Computed values

Ba5Sc6O14 in Cmc21 by r²SCAN+U ΔSCF, scaled to measurement -> estimated lowest 4f→5d absorption energy of Ce³⁺ 3.38 eV
orthorhombic BaSi₂O₂N₂ in Pbcn by r²SCAN+U ΔSCF, scaled to measurement -> estimated lowest 4f→5d absorption energy of Ce³⁺ 3.28 eV
rhombohedral BaGa₂I₆ in R3 by PBEsol ΔSCF, scaled to measurement -> estimated lowest 4f→5d absorption energy of Ce³⁺ 3.27 eV
cubic BaSiF₆ in F4̄3m by r²SCAN+U ΔSCF, scaled to measurement -> estimated lowest 4f→5d absorption energy of Ce³⁺ 5.36 eV
tetragonal NaGdO₂ in I4₁/amd by PBEsol ΔSCF, scaled to measurement -> estimated lowest 4f→5d absorption energy of Ce³⁺ 3.09 eV
K3GdI3Cl3 in R3 by r²SCAN+U ΔSCF, scaled to measurement -> estimated lowest 4f→5d absorption energy of Ce³⁺ 3.50 eV
Sr2ZnO3 in C2/c by PBEsol ΔSCF, scaled to measurement -> estimated lowest 4f→5d absorption energy of Ce³⁺ 3.14 eV
M'-GdTaO₄ by PBEsol ΔSCF, scaled to measurement -> estimated lowest 4f→5d absorption energy of Ce³⁺ 3.15 eV